Calculated properties

| Formula | Symmetry | Case | Theory | Remark | Result | experimental value |
|---|---|---|---|---|---|---|
| AlScCO | P6₃mc | - | r2SCAN meta-GGA | - | lowest optical phonon at the zone centre (negative if imaginary) 128.0 cm⁻¹; mean lattice thermal conductivity at 300 K 26.95 W/(m K); lattice thermal conductivity across the c axis at 300 K 28.44 W/(m K); lattice thermal conductivity along the c axis at 300 K 23.95 W/(m K); mean lattice thermal conductivity at 300 K with a single isotope of each element 26.97 W/(m K) | - |
| TiSi2-type titanium digermanide | - | uniaxial strain ∥ [001]: -1.5% | HSE03 | - | lowest optical phonon at the zone centre (negative if imaginary) 93.03 cm⁻¹ | - |
| manganese diselenide (MnSe₂) | P6₃/mmc | lattice parameters set to VSe₂ values | rVV10 | - | lowest optical phonon at the zone centre (negative if imaginary) 15.68 cm⁻¹ | - |
| TlSe-type thallium indium ditelluride | I4/mcm | - | DFT (PBEsol) | - | lowest optical phonon at the zone centre (negative if imaginary) 23.58 cm⁻¹; mean lattice thermal conductivity at 300 K 0.483 W/(m K); lattice thermal conductivity along the c axis at 300 K 0.883 W/(m K); mean lattice thermal conductivity at 300 K with a single isotope of each element 0.485 W/(m K) | thermal conductivity = 0.5 W/(m K) (295 K), thermal conductivity = 0.5 W/(m K) (TlSe type) |
| Sc2Zr2Cd | I4/mmm | - | DFT (PBEsol) | - | lowest optical phonon at the zone centre (negative if imaginary) 84.27 cm⁻¹; resistivity from phonons at 300 K (in the basal plane) 49.34 μΩ cm; resistivity from phonons at 300 K (along c) 114.5 μΩ cm; electron-phonon coupling constant λ 0.578; electrons' mean free path at 300 K 3.159 nm | - |
| Au₂LaSrP₂ | P-3m1 | ε = -3.6% along [11-20], all other strain components zero | HSE06 hybrid DFT | - | lowest optical phonon at the zone centre (negative if imaginary) 65.63 cm⁻¹ | - |
| Cd₂Pb₃SeTe₄ | R-3m | - | MACE-MPA-0 (machine-learned potential) | - | lowest optical phonon at the zone centre (negative if imaginary) 22.86 cm⁻¹ | - |
| Ti5Ag | Cmmm | - | DFT (PBEsol) | - | lowest optical phonon at the zone centre (negative if imaginary) 109.5 cm⁻¹ | - |
| Ta2Li | P21/m | at 15 GPa | DFT (PBEsol) | - | lowest optical phonon at the zone centre (negative if imaginary) 70.44 cm⁻¹ | - |
| Ba3Sb2O8 | R-3m | +2.4% biaxial strain in the (0001) plane, other dimensions held | HSE06 hybrid DFT | - | lowest optical phonon at the zone centre (negative if imaginary) -58.06 cm⁻¹ | - |
| antiperovskite Ca₃NBi | - | pressurized to 2 GPa | DFT (PBEsol) | - | lowest optical phonon at the zone centre (negative if imaginary) 102.2 cm⁻¹; mean lattice thermal conductivity at 300 K 5.687 W/(m K); mean lattice thermal conductivity at 300 K with a single isotope of each element 5.776 W/(m K) | - |
| SnPd₅Se₂ | I4/mmm | under biaxial strain of +3% in the (001) plane | r2SCAN+D3(BJ) | - | lowest optical phonon at the zone centre (negative if imaginary) 70.42 cm⁻¹ | - |
| ScMo5 | C2/m | at 6 GPa | r2SCAN meta-GGA | - | lowest optical phonon at the zone centre (negative if imaginary) 151.7 cm⁻¹ | - |
| chalcopyrite MgSiAs2 | I-42d | at 1 GPa | r2SCAN+D3(BJ)-ATM | - | lowest optical phonon at the zone centre (negative if imaginary) 82.48 cm⁻¹; mean electronic relative permittivity 8.611; long-wavelength refractive index (mean over directions) 2.934 | - |
| beryllium oxide (BeO) | P4₂/mnm | uniaxial strain ∥ [110]: +2% | HSE06 hybrid DFT | - | lowest optical phonon at the zone centre (negative if imaginary) 196.9 cm⁻¹ | - |
| Cu₃O | P-31m | pressurized to 12 GPa | SevenNet-l3i5 (machine-learned potential) | doubtful: it relaxed to a cell whose proportions differ from the given one's by over 8% | lowest optical phonon at the zone centre (negative if imaginary) 111.4 cm⁻¹ | - |
| Ca2SnF8 | C2/m | - | SevenNet-0 (machine-learned potential) | - | lowest optical phonon at the zone centre (negative if imaginary) 91.85 cm⁻¹ | - |
| NiCoB₂ | Amm2 | - | HSE06 hybrid DFT | - | lowest optical phonon at the zone centre (negative if imaginary) 243.6 cm⁻¹ | - |
| Mg3Hg2ZnTe6 | P3m1 | - | r2SCAN meta-GGA | - | lowest optical phonon at the zone centre (negative if imaginary) 17.16 cm⁻¹; mean lattice thermal conductivity at 300 K 1.622 W/(m K); lattice thermal conductivity across the c axis at 300 K 2.048 W/(m K); mean lattice thermal conductivity at 300 K with a single isotope of each element 1.653 W/(m K) | - |
| hafnium diselenide (HfSe₂) | R-3m | - | r2SCAN+rVV10 | - | lowest optical phonon at the zone centre (negative if imaginary) 104.6 cm⁻¹ | - |
| AgKGeCl₆ | F-43m | - | PET-OMat-S (machine-learned potential) | - | lowest optical phonon at the zone centre (negative if imaginary) -89.01 cm⁻¹ | - |
| Sb4S3SeTe2 | R3m | - | r2SCAN+D3(BJ) | - | lowest optical phonon at the zone centre (negative if imaginary) 13.42 cm⁻¹ | - |
| SnSrTeO₆ | P312 | - | r2SCAN meta-GGA | - | lowest optical phonon at the zone centre (negative if imaginary) 127.5 cm⁻¹; mean electronic relative permittivity 3.228; long-wavelength refractive index (mean over directions) 1.797; birefringence (extraordinary less ordinary index) -0.163 | - |
| BiAl₂SbTe₄ | P2/m | - | HSE06 hybrid DFT | - | lowest optical phonon at the zone centre (negative if imaginary) -56.45 cm⁻¹ | - |
| ordered In₀.₄Ga₀.₄Al₀.₂As | I-4m2 | under biaxial strain of -1.6% in the (001) plane | DFT (PBEsol) | - | lowest optical phonon at the zone centre (negative if imaginary) 44.47 cm⁻¹ | - |
| D023 InPd₃ | - | ε = +2% along [001], all other strain components zero | r2SCAN meta-GGA | - | lowest optical phonon at the zone centre (negative if imaginary) 92.64 cm⁻¹ | - |
| ordered Cd₀.₄Hg₀.₄Zn₀.₂S | I-4m2 | under biaxial strain of -1% in the (001) plane | DFT (PBEsol) | - | lowest optical phonon at the zone centre (negative if imaginary) 26.14 cm⁻¹ | - |
| orthorhombic zinc germanium nitride | - | under biaxial strain of +2.25% in the (001) plane | r2SCAN meta-GGA | - | lowest optical phonon at the zone centre (negative if imaginary) 129.2 cm⁻¹; mean electronic relative permittivity 5.647; long-wavelength refractive index (mean over directions) 2.376 | ZnGeN2 (Pna21): refractive index = 2.34 (film, at 632.8 nm, in the basal plane, TM guided mode, assumed to be n_y) |
| BaAg2TiF8 | P2/m | at 2 GPa | r2SCAN meta-GGA | - | lowest optical phonon at the zone centre (negative if imaginary) 46.12 cm⁻¹; mean electronic relative permittivity 2.848; long-wavelength refractive index (mean over directions) 1.688 | - |
| Cd2HfO4 | C2/m | +0.75% biaxial strain in the (001) plane | HSE06 hybrid DFT | - | lowest optical phonon at the zone centre (negative if imaginary) 66.95 cm⁻¹ | - |
| HgNa₂S₂ | I4/mmm | - | N12 | - | lowest optical phonon at the zone centre (negative if imaginary) 38.21 cm⁻¹; mean electronic relative permittivity 3.785; long-wavelength refractive index (mean over directions) 1.945; birefringence (extraordinary less ordinary index) 0.477 | - |
| ordered Sc₀.₂₅In₀.₂₅Al₀.₅N | P-4m2 | pressurized to 7.5 GPa | DFT (PBEsol) | - | lowest optical phonon at the zone centre (negative if imaginary) 112.6 cm⁻¹ | - |